- AlCuMg (Imma): HSE06 density of states within about 0.2 eV of the Fermi energy 0.201 states/eV per atom
- yttrium sesquioxide (Y2O3) (Pbcn), at 20 gigapascals: r2SCAN average volume per atom 13 Å^3/atom; vs measured: Y2O3 (Ia-3) at ambient pressure: volume 14.89 Å³/atom (diffraction)
- MoSi2-type Ti2Pd (I4/mmm), -4.5% biaxial strain in the (100) plane, other dimensions held: PET-OMat-S (machine-learned potential) (remark: without LO-TO splitting) ω_max(Γ) 354 cm^-1
- Nb4GePN2 (P-6m2): PBEsol lowest zone-centre optic mode frequency (negative when imaginary) 106.6 cm^-1, ab-plane electron-phonon resistivity at room temperature 32.92 μΩ·cm, c-axis resistivity due to electron-phonon scattering at room temperature 35.34 μΩ·cm, electron-phonon mass enhancement parameter λ 0.807, electronic mean free path at room temperature 3.637 nm
- Bi4Sr3BaCs4 (I-42m): PBEsol lowest zone-centre optic mode frequency (negative when imaginary) 24.97 cm^-1
- FeYSr2O6 (Fm-3m): PBEsol (remark: not the ground state; doubtful: the gap is so narrow that the bands may be inverted) CBM effective mass 0.75 m₀
- W4NbTa3 (P4/mmm): vdW-DF3-opt1 formation energy per atom -0.1 eV atom⁻¹
- TiSi3C4 (Amm2): MVS (remark: doubtful) CBM effective mass 0.43 m₀